DFT results

Formula  Symmetry  System  Theory  Remark  Result  measured
SnPtS2Se2  P-3m1, #164  +2% (0001) biaxial strain  rVV10  without LO-TO splitting  maximum zone-center phonon frequency (no LO-TO splitting) 285 cm-1  -
Mn2FeCo  Pmm2, #25  at a pressure of 4 GPa  PET-OMat-S (machine-learned potential)  without LO-TO splitting  maximum zone-center phonon frequency (no LO-TO splitting) 296 cm-1  -
ScPt2  I4/mmm, #139  -  MS-B86bl  -  average volume per atom 16.9 A^3/atom  -
Au4Al3  I4/mmm, #139  -  DFT (r2SCAN)  -  mean density of states in a window of roughly ±0.2 eV centred on EF 0.147 states/eV per atom  -
BaCaLa2O5  Immm, #71  -  DFT (r2SCAN)  -  me* 0.80 m₀  -
TiSnS4  P3m1, #156  -  HLE16  -  theoretical lowest direct band-gap energy E_dir 0.619 eV  -
SrMg2Ti2O7  Imm2  -  DFT (r2SCAN)  doubtful: two programs disagree under PBEsol  wavenumber of the lowest-lying optical phonon at the Brillouin zone centre (negative if imaginary) -130.5 cm-1  -
magnesium metaphosphate (MgP2O6)  P-31m, #162  -  DFT (r2SCAN)  without LO-TO splitting  maximum zone-center phonon frequency (no LO-TO splitting) 905 cm-1  -
Ta2WTiC2  Pm, #6  -  DFT (LDA)  -  mean density of states in a window of roughly ±0.2 eV centred on EF 0.314 states/eV per atom  -
Cs2AgRhCl6  P-3m1, #164  -  hybrid DFT (HSE06)  -  theoretical band gap 2.52 eV  -
K2MgHfTe4  I-42m, #121  -  DFT (r2SCAN)  -  hole effective mass mh* harmonically averaged over directions 0.851 m₀  -
Hg3PtSn8  Pm-3m, #221  -  r2SCAN+SOC  -  average volume per atom 27.2 A^3/atom  -
Sc2OS  R-3m, #166  -  DFT-PBEsol  -  theoretical band gap 0.00 eV  -
B2NP  P-4m2, #115  -  DFT-PBEsol  -  elastic Debye temperature θD 1304 K  -
Ca2Zn3CdSe4Te2  P1, #1  -  DFT (LDA)  -  theoretical band gap 1.07 eV  -
tin disulfide (SnS2)  Fd-3m, #227  -1.2% uniaxial strain parallel to [001]  RS-DDH  -  theoretical band gap 2.26 eV  unstrained SnS2 (hexagonal, P-3m1): band gap 2.3 eV
Y3AgZn2  P4/mmm  -  AM05  -  heat of formation -0.34 eV per atom  -
Sr2AsCl  R-3m, #166  -  BEEF-vdW  -  elastic Debye temperature θD 221.6 K  -
YRh2PtB  P4/mmm  -  SCAN  -  mean density of states in a window of roughly ±0.2 eV centred on EF 0.055 states/eV per atom  -
Fe6BSiGe  P-6, #174  -  DFT (LDA)  -  net magnetization 1.33 μB/atom  -
PrCrO3  R-3c  -  hybrid DFT (HSE06)  -  largest single-site spin moment (m_max) 2.408 μB  PrCrO3 (Pnma): ordered moment 2.34 μB (for Cr, at 10 K, by neutron diffraction, on a powder)
MgSiSe3  R-3  -  rMS-RPBEl  -  heat of formation -0.56 eV per atom  -
γ-indium monoselenide  R3m, #160  -0.8% uniaxial strain parallel to [11-20]  rev-vdW-DF2  -  theoretical band gap 0.21 eV  unstrained InSe (γ, R3m): band gap 1.25 eV (single crystal, 298 K, PL peak energy, exfoliated multilayer flake about 20 nm thick, photoluminescence)
AgGaSeTe  Cc, #9  at a pressure of 6 GPa  hybrid DFT (HSE06)  -  theoretical band gap 1.57 eV  -